DFT results

We ran PBE on monoclinic Ga4P3N (Cm, #8) (under biaxial strain of +1.2% in the (010) plane) and found that its unit cell dimension a is 13.99 Å, its b-axis length is 3.708 Å, its unit cell dimension c is 6.519 Å, its ρ_calc is 4.279 g cm⁻³, its mean NN distance is 2.202 Å and its smallest first-neighbour distance of gallium is 2.060 Å.
We ran PBE on trigonal ordered In0.5Al0.5N (P3m1, #156) (at 4.5 gigapascals) and found that its unit cell dimension a is 3.303 Å, its unit cell dimension c is 5.452 Å, its ρ_calc is 5.475 g cm⁻³, its mean NN distance is 1.952 Å, its smallest first-neighbour distance of aluminum is 1.865 Å and its longest center-to-vertex distance in the Al coordination polyhedron is 1.983 Å.
When hexagonal Nb2BAs (P6_3/mmc, #194) is calculated with MACE-MPA-0 (machine-learned potential), the lowest Γ-point phonon frequency excluding acoustic modes (imaginary reported as negative) is 102.6 cm-1.
When monoclinic Hf2Ti2VSi3 (Pm, #6) (under biaxial strain of -0.75% in the (010) plane) is calculated with PET-OMat-S (machine-learned potential), the volume per atom is 16.4 A^3/atom.
We ran AM05 on La2NiGaSb4 (P-4m2) and found that its mean density of states in a window of roughly ±0.2 eV centred on E_F is 0.402 states/eV per atom.
When monoclinic ordered Hf0.8Ti0.2O2 (C2/m, #12) (at the lattice parameters of Hf4ZrO10) is calculated with PBEsol, the mean NN distance is 2.145 Å and the Ti-site bond length averaged over the 8 nearest neighbours is 2.134 Å.
We ran r²SCAN+rVV10 on trigonal CsAg3O2 (P-3m1, #164) ((0001) plane strained biaxially by +1.6%, remaining dimensions unchanged) and found that its calculated band-gap energy is 1.58 eV.
We ran PBEsol on monoclinic La2YCu3O6 (C2/m, #12) and found that its calculated E_g^dir is 2.469 eV.
When a freestanding sheet of Ga4Te2SeS is calculated with PBEsol (remark: doubtful), the conduction band minimum below the vacuum level is 4.07 eV.
In the lab, unstrained GaP (F-43m) shows a highest zone-centre phonon of 364.8 cm⁻¹ (far-infrared ellipsometry). When 2H-gallium(III) phosphide (+0.5% [1-100] uniaxial strain) is calculated with PBEsol (remark: without LO-TO splitting), the maximum zone-center phonon frequency (no LO-TO splitting) is 366 cm-1.
In the lab, Li4CaB2O6 (Pnnm) shows a = 8.095 Å (powder, diffraction, on the paper's own axes). When orthorhombic Li4CaB2O6 (Pnnm, #58) (under biaxial strain of +3% in the (100) plane) is calculated with PBE, the unit cell dimension a is 7.963 Å, the b-axis length is 9.598 Å, the unit cell dimension c is 3.610 Å, the ρ_calc is 2.232 g cm⁻³, the mean NN distance is 1.658 Å and the smallest first-neighbour distance of calcium is 2.377 Å.
We ran PBEsol on orthorhombic Au2GeP2 (Cmcm, #63) and found that its calculated band-gap energy is 0.00 eV.
When WGeO4 (Pnna) (+1% biaxial strain in the (010) plane, other dimensions held) is calculated with r²SCAN (remark: doubtful), the reciprocal of the direction-averaged inverse hole effective mass is 3.464 mₑ.
When KMg7 (P-6m2) is calculated with LDA, the mean density of states in a window of roughly ±0.2 eV centred on E_F is 0.474 states/eV per atom.
We ran PBEsol on trigonal Ti3VAl2C2 (P3m1, #156) and found that its mean density of states in a window of roughly ±0.2 eV centred on E_F is 0.418 states/eV per atom.
When tetragonal Hg2TiSe4 (I-4, #82) is calculated with PET-OMAD-S (machine-learned potential), the volume per atom is 26.6 A^3/atom.
We ran PBEsol on ZrTiO4 (C2) (on the lattice of ZrSnO4) and found that its mean NN distance is 1.864 Å and its Ti-site bond length averaged over the 4 nearest neighbours is 1.808 Å.
We ran PBE+D3(BJ) on monoclinic W2MoReTe8 (Pm, #6) (ε = +1.6% along [100], all other strain components zero) and found that its mean density of states in a window of roughly ±0.4 eV centred on E_F is 0.373 states/eV per atom, its E(ε) − E(0) is 3.072 meV per atom and its σ (uniaxial, tension positive) is 2.561 GPa.
When hexagonal Mn2BiAs (P-6m2, #187) is calculated with PBEsol, the ΔE_f is 0.10 eV atom⁻¹.
We ran PBEsol on a sheet of CrAsS4 (+1.5% biaxial strain in its plane) (remark: not the ground state; doubtful: the k-mesh, or the interpolation on it, may be too coarse) and found that its net magnetization is 0.48 Bohr magnetons per atom.
We ran SevenNet-l3i5 (machine-learned potential) on tetragonal ordered Hg0.2Zn0.8Te (I-4m2, #119) (remark: without LO-TO splitting) and found that its maximum zone-center phonon frequency (no LO-TO splitting) is 178 cm-1.
As measured, TiO2 (anatase, I41/amd) has a hole mass of 0.8 m_e. We ran PBEsol on baddeleyite-type titania (remark: doubtful) and found that its reciprocal of the direction-averaged inverse hole effective mass is 1.489 mₑ.
When rhombohedral Pt2Cd3Sn (R3m, #160) is calculated with optB88-vdW, the volume per atom is 22.8 A^3/atom.
When unstrained ZnCO3 (R-3c) is measured, the volume is 9.39 Å³/atom (diffraction). We ran PBEsol on smithsonite (zinc carbonate) (under biaxial strain of +2.25% in the (0001) plane) and found that its volume per atom is 9.6 A^3/atom.